Calculated properties

Calculations on a sheet of PtTa2S4Se2 in C2/m (1 layer) with v2-sregTM yield an electron work function of 5.27 eV. Calculations on the (001) TiV3 surface in P4/nmm (12.5 Å film) with BEEF-vdW yield an electron work function of 3.60 eV. With DFT (PBEsol), we obtain for the (110) Cu2GaTi surface in Fm-3m (8.4 Å film) an electron work function of 4.69 eV. Calculations on the (010) Sc6SeTe2 surface in C2/m (7.6 Å film) with r2SCAN+SOC yield an electron work function of 3.07 eV. Calculations on the (110) surface of TiIr8 in I4/mmm (11.5 Å film) with r2SCAN meta-GGA yield an electron work function of 5.26 eV. With HSE06 hybrid DFT, we obtain for a slab cut parallel to the (10-10) plane of AgHf6Sb2 (about 13 Å thick (on the ordered crystal's own axes), with Zr for the outermost Hf) an electron work function of 3.94 eV. Calculations on a slab cut parallel to the (111) plane of titanium trialuminide (about 9 Å thick) with v2-sregTM yield an electron work function of 4.43 eV. Calculations on the (110) Heusler Au2DyIn surface (4.9 Å film) with PBEsol+SOC yield an electron work function of 3.63 eV. With r2SCAN+SOC, we obtain for the (110) BaCa3Sr2 surface in P4/mmm (9.7 Å film) (remark: doubtful: the cells may differ in a second way, such as a distortion that only some of them made, so their differences needn't come from the stated change) an electron work function of 2.58 eV. With DFT-LDA, we obtain for the (010) ordered Zr0.4Ti0.6N surface in Immm (8.8 Å film) an electron work function of 2.97 eV. Calculations on the (100) AsSr surface in Immm (6.9 Å film) with DFT (PBEsol) yield an electron work function of 2.96 eV. With r2SCAN meta-GGA, we obtain for a slab cut parallel to the (010) plane of Hf3In2PdPt2Zn (about 13 Å thick ({10-10} on the underlying hexagonal axes)) an electron work function of 4.31 eV. Calculations on the (11-20) surface of In3AlP4 in R-3m (7.6 Å film) with r2SCAN meta-GGA yield an electron work function of 5.15 eV. Calculations on a slab cut parallel to the (001) plane of Cr2W (about 13 Å thick, with V for the outermost Cr) with r2SCAN+SOC (remark: doubtful) yield an electron work function of 3.56 eV. Calculations on the (11-20) surface of La2PtSe in P63/mmc (4.1 Å film) with DFT (PBEsol) yield an electron work function of 3.17 eV. As measured, FeSi2 (Cmce) has a work function of 4.7 eV (film, ultraviolet photoelectron spectroscopy). Calculations on the (001) surface of FeSi2 in P4/mmm (10.2 Å film) with optB88-vdW yield an electron work function of 5.78 eV. Calculations on a slab cut parallel to the (100) plane of Ag8Cu (about 9 Å thick ({731} on the underlying cubic axes), with Au for the outermost Ag) with r2SCAN meta-GGA yield an electron work function of 4.50 eV. Measurements on TaB2 (P6/mmm) find a work function of 4.09 eV (298 K). Calculations on the (11-20) AlB2-type tantalum diboride surface in P6/mmm (6.2 Å film) with r2SCAN meta-GGA yield an electron work function of 4.83 eV. Calculations on the (10-10) Pt3Sr2Zn6 surface in P-62m (13.3 Å film) with SG4 yield an electron work function of 3.14 eV. With r2SCAN meta-GGA, we obtain for the (110) IrMnMoSi surface in F-43m (8.4 Å film) (remark: doubtful) an electron work function of 4.59 eV. With DFT (PBEsol), we obtain for the (110) surface of AuAg4 in I4/m (13.6 Å film) an electron work function of 4.24 eV. With DFT (PBEsol), we obtain for the (110) Ag2Pt3 surface in I4/mmm (5.9 Å film) an electron work function of 5.22 eV. Calculations on a (110) film of LaPtAs (about 7 Å thick (on the ordered crystal's own axes), with Gd for the outermost La) with r2SCAN meta-GGA yield an electron work function of 3.99 eV. With rev-vdW-DF2, we obtain for the (11-20) BaRh2Zn surface in R3m (10.9 Å film) an electron work function of 3.37 eV. With TM, we obtain for the (10-10) Cu2Pt surface in P-3m1 (4.6 Å film) an electron work function of 5.16 eV. With r2SCAN meta-GGA, we obtain for the (001) GeLa3S2 surface in Immm (18.8 Å film) an electron work function of 2.08 eV. With HISS+SOC, we obtain for the (0001) surface of Rh3Ga2Al2 in R-3m (6.7 Å film) an electron work function of 4.54 eV. With DFT (PBEsol), we obtain for the (110) AgAuGaSc surface in F-43m (4.6 Å film) an electron work function of 4.13 eV. Calculations on a slab cut parallel to the (0001) plane of ordered GaP0.5As0.5 (about 13 Å thick, with In for the outermost Ga) with r2SCAN meta-GGA yield an electron work function of 4.74 eV. With SOGGA, we obtain for the (110) surface of WCo2Al in P4/mmm (3.8 Å film) an electron work function of 4.61 eV. Calculations on the (100) GaPd2Y surface in Pnma (7.3 Å film) with HSE06 hybrid DFT yield an electron work function of 4.24 eV. Calculations on the (010) C2V3 surface in Cmcm (9.3 Å film) with DFT (PBEsol) yield an electron work function of 4.67 eV.